| Formula | Space group | System | Functional | Mean atomic volume [Å³/atom] | measured |
|---|---|---|---|---|---|
| InGaAs2 | P3m1 | (10-10) in-plane biaxial strain of -3% | PBEsol+D3(BJ) | 23.9 | - |
| delafossite CuInO2 | R-3m | - | SCAN | 13.7 | volume = 13.60 Å³/atom (diffraction) |
| PbRuO4 | Cmmm | - | MACE-MPA-0 (machine-learned potential) | 13.2 | - |
| W2Se3S | Cm | (100) in-plane biaxial strain of +3% | PBE+D3(BJ) | 20.1 | - |
| Sc2ZrAs2Se2 | Pmmm | (001) in-plane biaxial strain of +2% | PET-OMAD-S (machine-learned potential) | 22.6 | - |
| Cs2CdPbBr6 | Fm-3m | -1% biaxial strain in the (001) plane | GGA-PBEsol | 35.9 | - |
| GeSb2S2Te2 | R3m | +3% biaxial strain in the (0001) plane | rev-vdW-DF2 | 27.7 | - |
| Mo3FeN4 | P2/m | - | SevenNet-0 (machine-learned potential) | 9.9 | - |
| HfO2 | P42/nmc | - | SCAN | 10.9 | HfO2 (P21/c): volume = 11.53 Å³/atom (diffraction) |
| CdSn2GeO4 | Cm | - | rev-vdW-DF2 | 15.9 | - |
| Cd3SeTe2 | P3m1 | - | MS2 | 32.3 | - |
| TaSiCSn | Pmm2 | -1.5% uniaxial strain along [001] | GGA-PBE | 17.0 | - |
| Ta3Nb4VN8 | Cm | (001) in-plane biaxial strain of -2.4% | SevenNet-l3i5 (machine-learned potential) | 10.5 | - |
| AlN | P63/mmc | - | r²SCAN+rVV10 | 15.3 | AlN (P63mc): volume = 10.43 Å³/atom (diffraction) |
| LaPb2NbO6 | Amm2 | - | MACE-MPA-0+D3(BJ) (machine-learned potential) | 17.8 | - |
| Ruddlesden-Popper Sr3Mo2O7 | - | (001) in-plane biaxial strain of +1% | RPBE | 14.3 | - |
| GaInNAs | R3m | at 1 GPa | rVV10 | 18.9 | - |
| Sn4GeSi3 | Pmm2 | (010) in-plane biaxial strain of +1.2% | GGA-PBE | 28.8 | - |
| TaW2 | Fmmm | -2.4% biaxial strain in the (001) plane | GGA-PBE | 16.3 | - |
| HfNi2Si2 | I4/mmm | at 6 GPa | GGA-PBE | 13.2 | - |
| AlCoPtNi | Pmmm | ε_[001] = -1%, uniaxial | EAM (force field) | 13.0 | - |
| ZrSiO4 | P-3m1 | - | SevenNet-l3i5 (machine-learned potential) | 23.0 | ZrSiO4 (I41/amd): volume = 10.97 Å³/atom (diffraction) |
| KCuMoN2 | P-4m2 | ε_[100] = -1%, uniaxial | vdW-DF2 | 17.7 | - |
| ZrTi2VO8 | Cm | - | PET-OMat-S+D3(BJ) (machine-learned potential) | 12.7 | - |
| In5AlP4As2 | Cm | - | DFT-LDA | 24.9 | - |
| In2AsSb | P-4m2 | - | GGA-PBE | 25.8 | - |
| W6ZnSiSe6 | P-6 | +1.5% uniaxial strain along [0001] | GGA-PBE | 19.6 | - |
| Cd2InN | Cmcm | - | GGA-PBE | 20.8 | - |
| Pb6S5Se | C2/m | (100) in-plane biaxial strain of -1.5% | GGA-PBEsol | 25.7 | - |
| Ga4AlAs4Sb | Imm2 | ε_[001] = -3.6%, uniaxial | GGA-PBE | 24.5 | - |
| CsCl-type RuSi | Pm-3m | - | r²SCAN | 12.4 | - |
| Ga3P2As | Cc | - | PET-OMat-S (machine-learned potential) | 21.8 | - |